{"compound": "1:2 ordered perovskite barium magnesium tantalate", "method": "PBE", "volume [Å³ per atom]": 14.0, "measured": "volume 13.65 Å³/atom (diffraction)"}
{"compound": "Rb₄K₅Br₉", "space_group": "I4/mmm", "method": "PBE", "volume [Å³ per atom]": 63.1}
{"compound": "FeW₂ReCl₁₂", "space_group": "P3̄1m", "method": "r²SCAN+U+rVV10", "volume [Å³ per atom]": 24.5}
{"compound": "RbNaMn2O4", "space_group": "Pmn21", "method": "r²SCAN+U+rVV10", "volume [Å³ per atom]": 12.5}
{"compound": "(CNCl)₂(CO₂)", "space_group": "P3̄m1", "method": "r²SCAN+D4", "volume [Å³ per atom]": 18.3}
{"compound": "NaFePt₂O₆", "space_group": "P2₁/m", "method": "r²SCAN+U", "volume [Å³ per atom]": 13.3}
{"compound": "platinum(II) iodide", "space_group": "R3̄", "method": "r²SCAN+rVV10", "volume [Å³ per atom]": 33.3}
{"compound": "bromine pentafluoride", "space_group": "Cmc2₁", "method": "r²SCAN+rVV10", "volume [Å³ per atom]": 14.3}